Calculated properties

Crystal; Symmetry; Method; Atomic volume [Å^3/atom]; experiment
Nb2Au; P4/nmm; DFT (LDA); 17.0; -
AgCuSb; P4/nmm; HSE12; 18.9; -
Pb3CdS4; Pmmm; DFT-PBEsol; 24.2; -
Hf2RuCu; Fm-3m; DFT-HSE06; 17.0; -
CaAgSb; P6_3mc; PET-OMAD-S (machine-learned potential); 24.0; CaAgSb (Pnma): volume = 24.75 Å³/atom (diffraction)
iron monoaluminide; Cmcm; DFT-PBEsol; 12.4; FeAl (Pm-3m): volume = 12.32 Å³/atom (diffraction)
NiAg2In4; R-3m; DFT-HSE06; 22.0; -
Cs2SCl4IBr; I4mm; DFT-r2SCAN; 33.1; -